Computed values

HfSeO, sheet, +1% biaxial strain in its plane by r2SCAN -> energy relative to the unstrained cell 3.238 meV/atom, mean in-plane stress, positive in tension 1.597 N/m
Tl2ClI, sheet by PBE -> lattice constant a 4.847 Å, mean distance to the nearest neighbour 3.148 Å, height between the outermost atoms 3.293 Å, shortest distance from Tl to its first shell of neighbours 3.004 Å, longest distance from Tl to its first shell of neighbours 3.433 Å
In3P2As (C222), +1% uniaxial strain along [010] by PBE -> longest distance from In to its first shell of neighbours 2.660 Å, mean transverse strain -0.338 %
YLuO3 (R32) by SevenNet-0 (machine-learned potential) -> volume 14.3 Å³ per atom
Li16Sb2N8O (R-3) by mBJ -> mean electron mass 0.57 electron masses
NiCoFe6 (Amm2), +1% biaxial strain in the (001) plane, other dimensions held by vdW-DF -> net moment 2.19 μB per atom
AlGaCo2 (P4/mmm), +1% biaxial strain in the (110) plane by PBE -> strain normal to the (110) plane -0.681 %
MgHg2STe2 (Imm2) by LDA (remark: doubtful: the pseudopotential, basis or grid may have caused an error; without LO-TO splitting) -> top optical phonon 318 cm⁻¹
PtCu2 (P-3m1) by PBE -> density of states within about 0.2 eV of the Fermi level 0.362 states/eV per atom, mean Fermi velocity 8.192 10⁵ m/s
1T-SnSe2 (P-3m1), -1.5% uniaxial strain along [1-100] by revPBE+D3(BJ) (remark: without LO-TO splitting) -> top optical phonon 245 cm⁻¹
ZrHf3O8 (I-42m) by PBEsol -> mean electron mass 0.83 electron masses
SiGe (P63mc), -4.5% biaxial strain in the (11-20) plane, other dimensions held by GFN1-xTB (tight binding) (remark: without LO-TO splitting) -> top optical phonon 514 cm⁻¹ [experimental value: Si0.5Ge0.5 (diamond-type random alloy, Fd-3m): highest zone-centre phonon = 490 cm⁻¹ (film, 300 K, Raman scattering)]